Crystal & Symmetry & Case & experimental value & Method & Result \\
\hline
Mg$_2$CdZnS$_4$ & P4mm, #99 & P = 3 GPa & - & PBEsol & change in volume -3.243 % \\
hcp Pb & P63/mmc & - & Pb (Fm-3m): longitudinal speed of sound = 2.16 km/s (polycrystal, 295 K) & PBEsol & elastic constant C33 60.95 GPa; elastic constant C44 7.42 GPa; longitudinal speed of sound in a polycrystal 2.315 km/s \\